Simulation summary

In the lab, B4C (R-3m) shows a refractive index of 3.19 (at 18500 nm). Calculations on rhombohedral B4C in R-3m (on the r2SCAN+D4 structure) with DFT-r2SCAN (remark: of the electrons alone, at long wavelengths) yield a refractive index of 2.80 and a birefringence of 0.280.

When MgO (Fm-3m) is measured, the refractive index is 1.74 (periclase, visible light). Calculations on rock-salt MgO (based on the r2SCAN crystal structure) with r2SCAN with independent particles and HSE06's gap, at 589 nm yield a refractive index of 1.70 and a birefringence of 0.000.

As measured, Ca3Al2Si3O12 (Ia-3d) has a refractive index of 1.73 (grossular garnet, polycrystal, at 589 nm, massive green natural material). With HSEsol, we obtain for Ca3Al2Si3O12 in Ia-3d (remark: of the electrons alone, at long wavelengths) a refractive index of 1.73 and a birefringence of 0.000.

As measured, KIO4 (I41/a) has a refractive index of 1.6205 (tetragonal, at 589 nm). Calculations on KIO4 in I41/a (on the r2SCAN+rVV10 structure) with DFT-r2SCAN (remark: of the electrons alone, at long wavelengths) yield a refractive index of 1.65 and a birefringence of 0.0346.

In experiments on CdF2 (Fm-3m), the refractive index is 1.53 (at 5500 nm). Calculations on fluorite CdF₂ in Fm3̄m (based on the r2SCAN crystal structure) with r2SCAN with spin-orbit coupling, by independent particles and with the shift to HSE06's gap, at long wavelengths yield a refractive index of 1.59 and a birefringence of 0.000.

As measured, GaN (P63mc) has a refractive index of 2.6 (wurtzite, at 360 nm, near band-gap wavelength). With r2SCANh, we obtain for wurtzite GaN (remark: of the electrons alone, at long wavelengths) a refractive index of 2.27 and a birefringence of 0.0318.

When ScPrO3 (Pnma) is measured, the refractive index is 2.2 (film, ellipsometry at 400 nm). With revPBE+D3, we obtain for perovskite ScPrO₃ (remark: of the electrons alone, at long wavelengths) a refractive index of 2.22 and a birefringence of 0.0590.

Calculations on BaNd2CuO5 in P4/mbm with revPBE (remark: of the electrons alone, at long wavelengths) yield a refractive index of 2.36 and a birefringence of 0.141.

Experiment gives MoNa2O4 (Fd-3m) a refractive index of 1.714 (powder, at 589 nm, grain immersion). With HSEsol, we obtain for MoNa₂O₄ in Fd3̄m (remark: of the electrons alone, at long wavelengths) a refractive index of 1.66 and a birefringence of 0.000.

In experiments on CaCO3 (R-3c), the refractive index is 1.63 (average, white pigment) and the size of the birefringence is 0.172 (calcite, optically negative). Calculations on calcite CaCO3 in R-3c with revPBE (remark: of the electrons alone, at long wavelengths) yield a refractive index of 1.63 and a birefringence of 0.182.

Measurements on SnCdP2 (I-42d) find a refractive index of 3.1 (chalcopyrite, at 1600 nm). Calculations on chalcopyrite SnCdP₂ (geometry optimized at the r²SCAN+rVV10 level) with r2SCAN+rVV10 with independent particles and G0W0's gap (remark: at long wavelengths) yield a refractive index of 3.17 and a birefringence of 0.0176.

Calculations on BiCu₃O₈Se₂Cl francisite with DFT-PBEsol (remark: of the electrons alone, at long wavelengths) yield a refractive index of 2.72 and a birefringence of 0.600.

Calculations on catangasite (TaGa₃Ca₃Si₂O₁₄) with r2SCANh (remark: of the electrons alone, at long wavelengths) yield a refractive index of 1.78 and a birefringence of 0.0613.

Calculations on double perovskite WZnBa₂O₆ with BLYP (remark: of the electrons alone, at long wavelengths) yield a refractive index of 2.19 and a birefringence of 0.000.

In the lab, KN3 (I4/mcm) shows a size of the birefringence of 0.14 (at 589 nm, approximate value). With RPBE, we obtain for tetragonal KN₃ (remark: of the electrons alone, at long wavelengths) a refractive index of 1.52 and a birefringence of 0.206.

In the lab, LiF (Fm-3m) shows a refractive index of 1.38 (at 2000 nm, 298 K). With RPBE, we obtain for LiF in Fm-3m (remark: of the electrons alone, at long wavelengths) a refractive index of 1.42 and a birefringence of 0.000.